Simulation summary

WC gives a 2D sheet of TaSnSe$_4$ (remark: doubtful) an electron work function of 5.26 eV.
DFT-PBEsol predicts that YSc(11$\bar{2}$0) surface [P$\bar{6}$m2] (t$_{film}$ = 6.9 Å) has an electron work function of 3.01 eV.
DFT-PBE gives Pt$_2$B(10$\bar{1}$0) surface [P6$_3$/mmc] (t$_{film}$ = 5.1 Å) an electron work function of 5.59 eV.
DFT-r2SCAN gives CsCl-type ruthenium aluminide(110) surface (t$_{film}$ = 12.6 Å) an electron work function of 4.77 eV.
DFT (LDA) predicts that the (10$\bar{1}$0) face of rubidium graphite (RbC$_8$) [P6/mmm] (t$_{film}$ = 17.2 Å) has an electron work function of 3.33 eV.
PBEsol+D3(BJ) predicts that As incorporated on the Se sublattice (site 3 of 3) in a sheet of Sn$_3$SSe$_3$Te$_2$ (11.1% As-doped) (remark: doubtful: the k-mesh, or the interpolation on it, may be too coarse) has an electron work function of 5.51 eV.
DFT-PBE predicts that Na$_2$CoSnO$_4$(010) surface [C2/m] (t$_{film}$ = 7.9 Å) has an electron work function of 3.93 eV.
DFT-PBE gives CrB-type vanadium monoboride(001) surface (t$_{film}$ = 5.9 Å) an electron work function of 3.98 eV.
DFT-PBE gives a film with its surfaces parallel to the (010) planes of ZrNi (~15 Å thick) an electron work function of 3.58 eV.
vdW-DF2 predicts that a sheet of AlFeP2S6 (remark: doubtful) has an electron work function of 4.59 eV.
WC gives the (001) face of manganese disulfide (MnS$_2$) [Pa$\bar{3}$] (t$_{film}$ = 10.9 Å) an electron work function of 4.84 eV.
DFT-PBE gives Ni$_3$Zn$_2$Ga(110) surface [P4/mmm] (t$_{film}$ = 3.9 Å) an electron work function of 4.47 eV.
DFT-PBE predicts that SnBi(001) surface [Cmce] (t$_{film}$ = 9.7 Å) has an electron work function of 3.89 eV.
DFT (LDA) predicts that a 2D sheet of NiSBr [Pmmn] (thickness 1 layer) has an electron work function of 5.67 eV.
DFT-PBEsol gives MoGeSi(110) surface [I4mm] (t$_{film}$ = 9.3 Å) an electron work function of 4.34 eV.
DFT (LDA) predicts that Al$_2$Cu(001) surface [P2/m] (t$_{film}$ = 6.5 Å) has an electron work function of 4.52 eV.
DFT (LDA) gives the (010) surface of TiMoAl6 [C2/m] (5.7 Å film) an electron work function of 4.53 eV.
DFT (LDA) predicts that InAl$_2$Sb$_3$(11$\bar{2}$0) surface [P3m1] (t$_{film}$ = 6.6 Å) (remark: doubtful) has an electron work function of 5.01 eV.
DFT-PBE predicts that RuPdSi$_4$(11$\bar{2}$0) surface [R$\bar{3}$m] (t$_{film}$ = 8.1 Å) has an electron work function of 4.62 eV.
DFT-PBEsol predicts that a 2D sheet of Ge$_2$P$_2$Te [P$\bar{3}$m1] (2 ML) has an electron work function of 5.19 eV.
In the lab, PtTe2 (1T, P-3m1) shows a work function of 4.65 eV (single crystal, (001) face, ultraviolet photoelectron spectroscopy). DFT (LDA) predicts that the (11$\bar{2}$0) face of platinum ditelluride (PtTe$_2$) [P$\bar{3}$m1] (t$_{film}$ = 6.1 Å) has an electron work function of 5.15 eV.
PBE+D3(BJ) predicts that a film with its surfaces parallel to the (001) planes of copper (Cu) (thickness ≈ 7 Å, Al substituted for the outermost Cu) has an electron work function of 4.47 eV.
Experimentally, Hf (P63/mmc) has a work function of 3.9 eV (commercially pure, 0.2-3% Zr). DFT (LDA) predicts that omega-hafnium(0001) surface (t$_{film}$ = 13.1 Å) has an electron work function of 3.49 eV.
PBE+D3(BJ) predicts that a 2D sheet of B$_2$S$_2$Te [P$\bar{3}$m1] (thickness 1 layer) has an electron work function of 3.64 eV.